{"compound": "cubic Laves phase Be2Ta", "system": "pressure: 12 GPa", "method": "r2SCAN+SOC", "lowest zone-center optical phonon frequency (negative if imaginary) [cm^-1]": 193.0}
{"compound": "CeAgSb2", "space_group": "P4/nmm", "method": "GGA-PBEsol", "volume [Å3/atom]": 24.1, "observed": "volume 25.53 Å³/atom (diffraction)"}